formula & space group & case & theory & remark & result & experimental value \\
\hline
HfSSe & - & two-dimensional crystal & WC & doubtful & electron affinity (EA) 4.94 eV & - \\
Ag2PdAl & P3m1 & under 2.5 GPa & r2SCAN meta-GGA & - & unit-cell edge length a 2.897 Å; cell parameter along the c axis 8.702 Å; calculated density 9.165 g/cm³; avg. NN distance r_NN 2.650 Å & - \\
B2 lithium chloride & - & - & PBE0@PBE & - & theoretical minimum direct band gap 7.160 eV & LiCl (NaCl structure, Fm-3m): band gap 9.4 eV \\
Li2AsPS6 & Cm & +3% biaxial strain in the (100) plane & DFT (PBE) & - & directional harmonic mean hole mass ⟨1/m_h*⟩⁻¹ 1.103 m_0; E(ε) − E(0) 2.526 meV atom⁻¹; mean in-plane stress σ_∥ (positive = tensile) 0.551 GPa & - \\
ordered Cd0.5Zn0.5SnO2 & Imm2 & under 3 GPa & HSE06@PBE & - & theoretical minimum direct band gap 1.386 eV & - \\
orthorhombic dinickel silicide & - & - & r2SCAN meta-GGA & - & DOS near E_F (about ±0.4 eV) 0.399 states/eV per atom & - \\
B2 ZrIr & - & - & BLYP & - & theoretical electronic band gap 0.00 eV & - \\
Ba2PbNb3O9 & P4/mmm & under 5 GPa & r2SCAN meta-GGA & doubtful & DOS near E_F (about ±0.4 eV) 0.260 states/eV per atom & - \\
AuSbSSe & R3m & - & LAK & - & formation energy from the elements -0.18 eV per atom & - \\
orthorhombic cadmium metastannate & - & - & HSE06@PBE & - & theoretical electronic band gap 2.46 eV & band gap 3.0 eV (powder) \\
Li3SeS2 & P4/mmm & at 15 GPa & DFT (PBE) & - & cell volume per atom 12.9 Å3/atom & - \\
ordered CuIn0.75Al0.25O2 & C2/m & ε_biax = -1.5% in the (001) plane & DFT (PBEsol) & - & unit-cell edge length a 11.43 Å; length of lattice vector b 3.133 Å; cell parameter along the c axis 11.30 Å; calculated density 6.229 g/cm³; avg. NN distance r_NN 1.885 Å; shortest Cu nearest-neighbour distance 1.799 Å & - \\